| formula | symmetry | case | theory | result | measured |
|---|---|---|---|---|---|
| Sc2InAlN4 | Cmmm | -2% biaxial strain in the (100) plane | TASK | computed minimum direct band gap 1.603 eV | - |
| periclase (magnesium oxide) | - | +0.8% strain applied along the [110] axis | QSGW | computed minimum direct band gap 8.896 eV | unstrained MgO (Fm-3m): band gap 7.77 eV (reflectance) |
| tetragonal Sr₂Mn₂OTe₂F₂ | I4/mmm, tetragonal | - | hybrid DFT (HSE06) | computed minimum direct band gap 2.748 eV; largest atomic spin magnetic moment 4.266 Bohr magnetons | - |
| cubic cadmium zinc selenide (CdZn₃Se₄) | P4̄3m, cubic | with the lattice vectors of MgZn₃Se₄ | rVV10 | computed minimum direct band gap 0.903 eV | CdZn3Se4 (alloy, F-43m): band gap 2.46 eV (film, 15 K, photoluminescence) |
| triclinic BiSb₃P₄Te₄ | P1, triclinic | - | TASK | computed minimum direct band gap 1.058 eV | - |
| tetragonal copper mercury indium selenide (CuHg₂InSe₄) | I4̄, tetragonal | +1% biaxial (001) strain at constant perpendicular cell length | HISS | computed minimum direct band gap 0.680 eV; strain energy 2.087 meV per atom; half-trace of the in-plane stress tensor (compression negative) 1.233 GPa | - |
| monoclinic Hg₂Ge₂P₃Bi | C2, monoclinic | - | HSEsol | computed minimum direct band gap 0.195 eV | - |
| rhombohedral sodium lutetium selenide (NaLuSe₂) | R3̄m, rhombohedral | - | r2SCAN50 | computed minimum direct band gap 6.514 eV | - |
| w-aluminum nitride | - | -1% strain applied along the [0001] axis | hybrid DFT (HSE06) | computed minimum direct band gap 5.615 eV | unstrained AlN (2H, P63mc): band gap 6.2 eV (300 K) |
| Ba2La2Ag2SeS5 | Cm | - | DD-r2SCANH+SOC | computed minimum direct band gap 2.579 eV | - |
| tetragonal germanium disulfide | I4̄2d, tetragonal | at p = 4 GPa | DD-r2SCANH | computed minimum direct band gap 3.786 eV | - |
| trigonal calcium magnesium phosphide (CaMg₅P₄) | P3̄m1, trigonal | - | hybrid DFT (HSE06) | computed minimum direct band gap 2.814 eV | - |
| ScCd3AlO6 | R3m | at 12 GPa | r2SCANh | computed minimum direct band gap 1.879 eV | - |
| monoclinic GeSi₇ | Cm, monoclinic | - | DFT-PBEsol | computed minimum direct band gap 0.822 eV | - |
| tetragonal Al₄P₃Sb | I4̄2m, tetragonal | - | hybrid DFT (HSE06) | computed minimum direct band gap 1.848 eV | - |
| tetragonal TiSi₃C₄ | P4̄m2, tetragonal | at p = 4 GPa | DD-r2SCANH | computed minimum direct band gap 2.225 eV | - |
| rhombohedral lithium gold hydride (LiAuH₂) | R3̄m, rhombohedral | +1.5% strain applied along the [0001] axis | B1WC | computed minimum direct band gap 1.276 eV | - |
| 10H-ZnS | P63mc | +1.5% biaxial strain in the (11-20) plane | DFT-PBEsol | computed minimum direct band gap 1.921 eV | ZnS (sphalerite, F-43m): band gap 3.8 eV (p-type) |
| SrThBr6 | R-3 | +2% biaxial strain in the (0001) plane, other dimensions held | hybrid DFT (HSE06) | computed minimum direct band gap 5.581 eV | - |
| NaLiS | P42/mmc | - | hybrid DFT (HSE06) | computed minimum direct band gap 4.146 eV | - |
| NaInSnO4 | I-4 | on the lattice of NaInGeO4 | SCAN0 | computed minimum direct band gap 4.453 eV | - |
| monoclinic CdGe₂Br₆ | C2/m, monoclinic | - | r2SCAN+rVV10 | computed minimum direct band gap 2.857 eV | - |
| trigonal lanthanum gold magnesium antimonide (LaAuMgSb₂) | P3m1, trigonal | - | AM05 | computed minimum direct band gap 0.501 eV | - |
| anti-K2NiF4-type Ca₄Bi₂O | - | - | evGW0@r2SCAN | computed minimum direct band gap 2.232 eV | - |